[WC] Sc3GeO (Pm-3m): D(E) averaged from about 0.2 eV below to about 0.2 eV above EF = 0.928 states/eV per atom
[GGA-PBEsol] Mo2P3 (P-6m2), +2.25% (0001) biaxial strain, out-of-plane dimension fixed: D(E) averaged from about 0.2 eV below to about 0.2 eV above EF = 0.227 states/eV per atom, E_strain = 16.30 meV/atom, half-trace of the in-plane stress tensor (compression negative) = 7.240 GPa
[HISS] V2ZrN (Cmmm): D(E) averaged from about 0.2 eV below to about 0.2 eV above EF = 0.514 states/eV per atom, ⟨vF⟩ = 3.605 10⁵ m/s
[r²SCAN] MgCd2Sb2 (P-3m1), using the MgCd2As2 cell parameters: D(E) averaged from about 0.2 eV below to about 0.2 eV above EF = 0.132 states/eV per atom
[r²SCAN] AgSnBi (F-43m): D(E) averaged from about 0.2 eV below to about 0.2 eV above EF = 0.324 states/eV per atom, ⟨vF⟩ = 5.952 10⁵ m/s, C11 = 77.47 GPa, C12 = 51.16 GPa, C44 = -4.96 GPa
[BEEF-vdW] TaTiMo2P4 (Amm2): D(E) averaged from about 0.2 eV below to about 0.2 eV above EF = 0.375 states/eV per atom
[LDA (VWN)] Ge3S2Se4 (P-3m1): D(E) averaged from about 0.2 eV below to about 0.2 eV above EF = 0.235 states/eV per atom
[r²SCAN] Nb3N (P-6m2), using the Re3N cell parameters: D(E) averaged from about 0.2 eV below to about 0.2 eV above EF = 0.708 states/eV per atom, ⟨vF⟩ = 4.031 10⁵ m/s
[AM05] AlB2-type YSi2, ε = +1.6% along [0001], all other strain components zero: D(E) averaged from about 0.2 eV below to about 0.2 eV above EF = 0.580 states/eV per atom, ⟨vF⟩ = 7.013 10⁵ m/s
[HSE12s] TaVGa (Imma): D(E) averaged from about 0.2 eV below to about 0.2 eV above EF = 0.508 states/eV per atom, G_VRH = 121.6 GPa, E_VRH = 303.6 GPa, Poisson's ratio νH in the Hill approximation = 0.248, aggregate compressional wave velocity VP = 5.723 km/s, transverse sound velocity vt of the polycrystalline aggregate = 3.310 km/s
[r²SCAN] ZrZn2Ga (Fm-3m): D(E) averaged from about 0.2 eV below to about 0.2 eV above EF = 0.524 states/eV per atom, ⟨vF⟩ = 6.868 10⁵ m/s, ħω_p (directional average) = 6.818 eV, product of resistivity and electron mean free path, averaged over directions = 8.047 10⁻¹⁶ Ω m²
[HSE] NbTiSb (P4/nmm): D(E) averaged from about 0.2 eV below to about 0.2 eV above EF = 0.541 states/eV per atom
[r2SCAN+rVV10] Ta2GaC MAX phase, +2.4% (0001) biaxial strain, out-of-plane dimension fixed: D(E) averaged from about 0.2 eV below to about 0.2 eV above EF = 0.399 states/eV per atom, E_strain = 22.79 meV/atom, half-trace of the in-plane stress tensor (compression negative) = 10.04 GPa
[GGA-PBEsol] MgLa3O (Pm-3m) (remark: doubtful): D(E) averaged from about 0.2 eV below to about 0.2 eV above EF = 0.692 states/eV per atom
[rVV10] ZrPt2S2Te4 (P3m1): D(E) averaged from about 0.2 eV below to about 0.2 eV above EF = 0.473 states/eV per atom
[vdW-DF-cx] Heusler TiCo2Al, uniaxial [110] strain of +1%: D(E) averaged from about 0.2 eV below to about 0.2 eV above EF = 0.545 states/eV per atom, ⟨vF⟩ = 2.889 10⁵ m/s, spin polarization near EF = 45.51 %, maximum local spin moment = 0.519 Bohr magnetons [measured: unstrained TiCo2Al (Fm-3m): ordered moment = 0.35 μB (for Co)]
[SCAN] W2IrRh (I4/mmm): D(E) averaged from about 0.2 eV below to about 0.2 eV above EF = 0.394 states/eV per atom, ⟨vF⟩ = 7.933 10⁵ m/s
[r²SCAN] Sr2AlO4 (I4/mmm) (remark: doubtful: the average over energy may be far from the value at the Fermi level itself, and can even change the other way): D(E) averaged from about 0.2 eV below to about 0.2 eV above EF = 1.024 states/eV per atom
[OFR2] IrSi2 (I4/mcm): D(E) averaged from about 0.2 eV below to about 0.2 eV above EF = 0.289 states/eV per atom
[HSE] ScHfZr3 (Cm), (001)-plane biaxial strain: +2.4%: D(E) averaged from about 0.2 eV below to about 0.2 eV above EF = 1.163 states/eV per atom, E_strain = 11.65 meV/atom, half-trace of the in-plane stress tensor (compression negative) = 3.189 GPa
[HSE] PtAg5 (P-6m2): D(E) averaged from about 0.2 eV below to about 0.2 eV above EF = 0.254 states/eV per atom
[HSE06+D3(BJ)] HfPtSe3Te (P3m1): D(E) averaged from about 0.2 eV below to about 0.2 eV above EF = 0.094 states/eV per atom
[N12] Ni6AlAs (P4/mmm): D(E) averaged from about 0.2 eV below to about 0.2 eV above EF = 0.676 states/eV per atom
[r²SCAN] Sc2Se (P63mc), using the Sc2S cell parameters: D(E) averaged from about 0.2 eV below to about 0.2 eV above EF = 0.896 states/eV per atom
[TM] Ti2GaN (R-3m), +0.75% [1-100]/[0001] shear strain: D(E) averaged from about 0.2 eV below to about 0.2 eV above EF = 0.403 states/eV per atom, ⟨vF⟩ = 3.531 10⁵ m/s, E_strain = 0.317 meV/atom, shear stress σs = 0.897 GPa
[HISS] SrGe3Si (I4mm): D(E) averaged from about 0.2 eV below to about 0.2 eV above EF = 0.279 states/eV per atom
[GGA-PBEsol] BaVN3 (Cmcm), at 4 GPa: D(E) averaged from about 0.2 eV below to about 0.2 eV above EF = 0.236 states/eV per atom
[r²SCAN] CdAlF6 (R-3): D(E) averaged from about 0.2 eV below to about 0.2 eV above EF = 1.213 states/eV per atom
[GGA-PBEsol] Ta2NbC2Si (I4mm): D(E) averaged from about 0.2 eV below to about 0.2 eV above EF = 0.260 states/eV per atom, G_VRH = 105.4 GPa, E_VRH = 270.8 GPa, C11 = 420.3 GPa, C12 = 192.3 GPa, C13 = 93.41 GPa
[HSE] Au2AgSb2Sn (P-4m2): D(E) averaged from about 0.2 eV below to about 0.2 eV above EF = 0.270 states/eV per atom
[SOGGA] CaCu4P2 (R-3m), using the CaCu4As2 cell parameters: D(E) averaged from about 0.2 eV below to about 0.2 eV above EF = 0.191 states/eV per atom
[GGA-PBEsol] TiNiSb (P63mc): D(E) averaged from about 0.2 eV below to about 0.2 eV above EF = 0.775 states/eV per atom, G_VRH = 57.41 GPa, E_VRH = 148.8 GPa, C11 = 243.5 GPa, C12 = 120.8 GPa, C13 = 80.73 GPa